DFT results

| Crystal | Symmetry | Case | Theory | Remark | Result | measured |
|---|---|---|---|---|---|---|
| cubic antiperovskite Mn$_3$InC | - | - | WC | - | total magnetic moment per atom 0.87 μ_B/atom | - |
| ZrPtS4 | - | sheet, -2% uniaxial strain in its plane, at right angles to a shortest lattice vector | PBEsol | without LO-TO splitting | ω$_{max}$(Γ) 343 cm⁻¹ | - |
| BaPbHf$_2$O$_6$ | P4/mmm | strained +6.75% in shear between [110] and [001] | PBEsol | doubtful | directionally averaged hole effective mass (harmonic mean) 1.481 m_0 | - |
| MoSSe | - | sheet, -1% equibiaxial in-plane strain | PBE | doubtful | electron affinity (EA) 3.50 eV | - |
| HfTi3O8 | C222 | +1.2% uniaxial strain along [010] | LDA | - | a-axis lattice constant 5.341 Å; length of lattice vector b 9.871 Å; c-axis lattice parameter 5.347 Å; calculated density 5.302 g cm⁻³; avg. NN distance r$_{NN}$ 1.921 Å; shortest center-to-vertex distance in the Ti coordination polyhedron 1.894 Å | - |
| TiCu | P$\bar{6}$m2 | -2.4% equibiaxial strain in (0001) | r²SCAN | - | average DOS within approximately ±0.2 eV of the Fermi level 0.909 states/eV per atom; mean magnitude of the group velocity on the Fermi surface 3.446 10⁵ m/s | - |
| L12 TiAl3 | Pm-3m | - | PBE | - | K$_0$ 107 GPa | TiAl3 (I4/mmm): bulk modulus 97 GPa (ultrasonic pulse echo) |
| Al$_3$V$_3$N$_8$ | R$\bar{3}$m | - | PET-MAD-S 1.6+D3(BJ) (machine-learned potential) | - | C$_{44}$ 121.9 GPa | - |
| NbW$_3$S$_7$Se | P3m1 | uniaxial strain ε = +0.8% along [11$\bar{2}$0] | optB88-vdW | - | average DOS within approximately ±0.4 eV of the Fermi level 0.204 states/eV per atom | - |
| ordered AlSe$_{0.5}$S$_{0.5}$ | P$\bar{6}$m2 | - | PBE+D3(BJ) | - | lowest zone-center optical phonon frequency (negative if imaginary) 24.59 cm⁻¹ | - |
| InGaO$_3$ | C2/m | - | PBEsol | - | computed band gap E$_g$ 1.39 eV | band gap 3.3 eV (β-Ga2O3 type, approximate) |
| Ca$_2$Hg$_3$Ge | R$\bar{3}$m | uniaxial strain ε = +2% along [11$\bar{2}$0] | PET-OMat-S (machine-learned potential) | - | energy relative to the unstrained structure 1.002 meV per atom; tension-positive uniaxial stress 0.621 GPa | - |
| ordered Hf$_{0.5}$Ti$_{0.5}$N | P$\bar{6}$m2 | -3% equibiaxial strain in (11$\bar{2}$0) | PBE | doubtful | mean magnitude of the group velocity on the Fermi surface 4.478 10⁵ m/s | - |
| PbSrTi$_2$O$_6$ | P4mm | uniaxial strain ε = +3% along [110] | WC | - | average volume per atom 12.2 Å^3/atom | - |
| Zr$_2$HfCN$_2$ | I4/mmm | - | RPBE | - | average DOS within approximately ±0.2 eV of the Fermi level 0.253 states/eV per atom | - |
| Al$_3$B$_5$N$_8$ | Pmm2 | at a pressure of 3 GPa | LDA | doubtful | directionally averaged hole effective mass (harmonic mean) 1.236 m_0 | - |
| bcc Fe | Im-3m | -1.2% uniaxial strain along [001] | LDA | - | computed band gap E$_g$ 0.00 eV | unstrained Fe (Im-3m): band gap 0 eV (a metal, no gap) |
| ZrSi$_2$O$_6$ | C222 | ε$_{biax}$ = -4.5% in the (100) plane, all other strains zero | PBEsol | doubtful | directionally averaged hole effective mass (harmonic mean) 1.701 m_0 | - |
| Ni8In2Se | P4/mmm | - | PET-OMat-S (machine-learned potential) | - | lowest zone-center optical phonon frequency (negative if imaginary) 80.79 cm⁻¹ | - |
| AlCl3 (aluminum chloride) | R-3c | - | PET-OMat-S+D3(BJ) (machine-learned potential) | - | G$_{Hill}$ 35.61 GPa; Hill Young's modulus E$_H$ 84.31 GPa; C$_{11}$ 81.25 GPa; C$_{12}$ 11.94 GPa; C$_{13}$ 28.59 GPa; C$_{33}$ 109.8 GPa | - |
| Sr$_2$FeOsO$_6$ | P4/mmm | P4/mmm ordering, 33% unlike pairs | PBEsol | - | computed band gap E$_g$ 0.00 eV | - |
| TiTaAl$_6$ | C2/m | - | SCAN | doubtful: it includes the strain energy of another functional's geometry | ΔE$_f$ -0.38 eV per atom | - |
| BaPd2PAs | P4/mmm | +3% biaxial strain in the (001) plane | PBEsol | doubtful | c-axis lattice parameter 11.10 Å | - |
| Ni2GeO4 | Fd-3m | - | PBE+U | - | computed k-mesh bandgap (can be wider than the actual bandgap, values under 0.1 eV given as 0) 2.33 eV | - |